Simulation summary

[HSE06 hybrid DFT] monoclinic FeAsSe (P2_1/c): ρ_calc = 7.552 g/cm3, mean nearest-neighbor separation = 2.321 angstrom, a = 5.842 angstrom, lattice parameter b = 5.840 angstrom, lattice constant c = 5.885 angstrom, angle between the a and c axes of the conventional cell = 113.2 deg [experiment: density 7.24 g/cm³ (arsenopyrite type, 298 K, X-ray density), a = 5.959, b = 5.875, c = 5.998 Å (synchrotron powder X-ray diffraction, on the paper's own axes)]
[r2SCAN meta-GGA] tetragonal Sn2IrRhCa (P4/nmm), In_Sn (5-fold site), x_In = 25%: a = 4.529 angstrom, lattice constant c = 10.59 angstrom, average distance from the dopant site to its 5 nearest neighbors = 2.637 angstrom, relative change in mean atomic volume = 0.852 %
[HSE06 hybrid DFT] wurtzite-derived Mg2PN3: calculated largest spacing between adjacent energy levels near the Fermi level = 5.095 eV, calculated energy of the lowest unoccupied state relative to the highest occupied state = 5.095 eV [experiment: band gap 5.0 eV (powder, diffuse reflectance)]
[DFT-LDA] tetragonal Al2Au2Y (I4/mmm), (100) surface, film thickness 4.1 Å: E_vac − EF = 4.55 eV
[DFT (PBEsol)] orthorhombic NiPt4Fe5 (Pmmm), (110) surface, film thickness 8.6 Å: calculated energy gap = 0.00 eV
[HSE06 hybrid DFT] cubic AlIrV6 (Pm-3), Ir_Al×, calculated in a cell of 32 atoms: DOS within ~0.4 eV of EF = 0.629 states/eV per atom
[r2SCAN+rVV10] monoclinic BiSnCoLa4 (P2_1/m), V_Sn×, calculated in a cell of 28 atoms: DOS within ~0.4 eV of EF = 0.703 states/eV per atom
[PET-OMat-S (machine-learned potential)] monoclinic TaSc2BC (C2): vt (polycrystal) = 3.539 km s⁻¹, ΘD (elastic) = 467.5 K
[TM] PtHf2S3Se3, V_S× (site 2 of 3) in a sheet, calculated in a cell of 27 atoms: ionisation energy = 5.73 eV
[DFT (PBEsol)] Ca4Zn3In (I4/mmm), neutral Zn vacancy (site 2 of 2), 32-atom cell, from the pure elements: formation energy = 0.82 eV
[HSE06 hybrid DFT] tetragonal ScSr2O3F (P4/nmm): calculated largest spacing between adjacent energy levels near the Fermi level = 5.223 eV, calculated energy of the lowest unoccupied state relative to the highest occupied state = 5.223 eV [experiment: ScSr2O3F (K2MgF4-type layered perovskite, I4/mmm): band gap 5.38 eV (powder, diffuse reflectance spectroscopy)]
[DFT-LDA] cubic silicon (Ia-3), Pd_Si, substitution level 1/64: calculated energy of the lowest unoccupied state relative to the highest occupied state = 0.000 eV
[DFT (PBEsol)] Ti2Ni3Cu (P-3m1) (remark: without LO-TO splitting): highest phonon wavenumber at q = 0 (without LO–TO splitting) = 274 cm⁻¹
[DFT (PBEsol)] tetragonal CaCs2I4 (I4/mmm), (100) surface, film thickness 6.0 Å: E_vac − E_CBM = 1.74 eV
[BEEF-vdW] WNi2 (P6/mmm), (10-10) surface, 10.5 Å film: DOS within ~0.2 eV of EF = 1.005 states/eV per atom
[SG4] Hf2PtGa2 (C2/m), (100) surface, 9.0 Å film: DOS within ~0.2 eV of EF = 0.751 states/eV per atom
[WC] tetragonal ordered Mg0.5Hg0.25Zn0.25S (I-42m): K0 = 64 GPa
[PET-OMat-S (machine-learned potential)] 1T'-TaTe2 (C2/m), Se substituting for Te (site 3 of 3), 1 in 18 (remark: doubtful: it includes the strain energy of another functional's geometry): substitution energy = -0.67 eV
[DFT (PBEsol)] tetragonal ordered Ta2W2.5Mo0.5 (P4/mmm), (110) surface, film thickness 6.8 Å: surface energy γ = 3.34 J/m2
[HISS] monoclinic VNbSb4 (Cm), (010) surface, film thickness 5.4 Å: E_vac − EF = 4.47 eV
[DFT (PBEsol)] stannite Cu2ZnSiS4 (I-42m), In substituting for Zn, 1 in 4: calculated largest spacing between adjacent energy levels near the Fermi level = 0.609 eV, calculated energy of the lowest unoccupied state relative to the highest occupied state = 0.000 eV [experiment: undoped Cu2ZnSiS4 (β): optical gap 3.2 eV (powder, approximate, edge from α/β mixture, diffuse reflectance)]
[BEEF-vdW] La6NO5 (C2/m): DOS within ~0.4 eV of EF = 0.483 states/eV per atom
[PET-OMat-S (machine-learned potential)] monoclinic SnSc7GeTe2 (Cm): vt (polycrystal) = 2.600 km s⁻¹, ΘD (elastic) = 301.7 K
[HISS] rhombohedral ZnYPS (R-3m): calculated energy gap = 2.12 eV